Formation energy: calculated and measured

LaZn2 (Imma). Calculations give -0.377 eV/atom with SevenNet-l3i5 (machine-learned potential), -0.351 eV/atom with PBEsol and -0.371 eV/atom with PBE. In the lab it is -101.1 kJ/mol, or -0.3493 eV/atom (formation enthalpy, powder, 298 K, solution calorimetry in liquid tin) and -101 kJ/mol, or -0.349 eV per atom (formation enthalpy, give or take 0.061, at 298 K, by solution calorimetry in tin).

C2H4O2N2 (P21/c). Calculations give -0.468 eV/atom with r2SCAN+D3(BJ), -0.478 eV/atom with rVV10 and -0.58 eV/atom with MACE-MPA-0+D3(BJ) (machine-learned potential). Measurements give -331 kJ/mol, or -0.3431 eV/atom (formation enthalpy, from enthalpy of combustion).

α-FeMoO4. Calculations give -1.707 eV/atom with PBEsol, -1.911 eV/atom with r2SCAN and -1.858 eV/atom with HSE06. Experiment gives -1060.2 kJ/mol, or -1.8314 eV/atom (formation enthalpy, monoclinic, 298 K) and -1060 kJ/mol, or -1.831 eV/atom (formation enthalpy, 298 K, Kubaschewski's thermochemical tables).

kawazulite (Bi2Te2Se). Calculations give -0.305 eV/atom with PET-OMat-S+D3(BJ) (machine-learned potential), -0.28 eV/atom with LDA and -0.293 eV/atom with rev-vdW-DF2. Experiment gives -112 kJ/mol, or -0.232 eV/atom (formation enthalpy).

Pt8Al21 (I41/a). Calculations give -0.809 eV/atom with r2SCAN. In the lab it is -2088 kJ/mol, or -0.7462 eV/atom (formation enthalpy, quoted from the de Boer and Pretorius compilations).

YSn2 (Cmcm). Calculations give -0.612 eV/atom with PBE, -0.639 eV/atom with r2SCAN and -0.706 eV/atom with PBEsol. Experiment gives -195 kJ/mol, or -0.672 eV per atom (formation enthalpy, give or take 0.043, at room temperature, by calorimetry) and -194.5 kJ/mol, or -0.6721 eV/atom (formation enthalpy, direct isoperibol calorimetry).

Ti2Cu3 (I4/mmm). Calculations give -0.091 eV/atom with PBEsol, -0.079 eV/atom with PET-OMat-S (machine-learned potential) and -0.097 eV/atom with r2SCAN. Measurements give -46.8 kJ/mol, or -0.09701 eV/atom (formation enthalpy, calorimetry).

zircon-type ErPO4. Calculations give -3.337 eV/atom with r2SCAN, -3.206 eV/atom with HSE06 and -3.22 eV/atom with PBE0. Experiment gives -1985 kJ/mol, or -3.429 eV/atom (formation enthalpy, powder, 298 K, oxide-melt drop solution calorimetry).

KCaCl3 (Pnma). Calculations give -2.63 eV/atom with r2SCAN+rVV10 and -2.572 eV/atom with r2SCAN. Experiment gives -1244.3 kJ/mol, or -2.5793 eV/atom (formation enthalpy, orthorhombic, 298 K).

magnesite (MgCO3) (R-3c). Calculations give -2.144 eV/atom with PBEsol, -2.117 eV/atom with HSE06 and -2.211 eV/atom with r2SCAN. In the lab it is -266 kcal/mol, or -2.31 eV/atom (formation enthalpy, 298 K), -1112.9 kJ/mol, or -2.3069 eV/atom (formation enthalpy, 298 K), -1096 kJ/mol, or -2.272 eV/atom (formation enthalpy, 298 K) and -1095.8 kJ/mol, or -2.2714 eV/atom (formation enthalpy, magnesite, 298.15 K).

Cr2Al (I4/mmm). Calculations give -0.151 eV/atom with r2SCAN. Measurements give -32.7 kJ/mol, or -0.113 eV/atom (formation enthalpy, C11).

S2N2 (P21/c). Calculations give 0.732 eV/atom with r2SCAN, 0.698 eV/atom with r2SCAN+D4 and 0.65 eV/atom with rev-vdW-DF2. In the lab it is 460 kJ/mol for S4N4, or 0.596 eV/atom (formation enthalpy, monoclinic, 298 K) and 460.2 kJ/mol for S4N4, or 0.5962 eV/atom (formation enthalpy).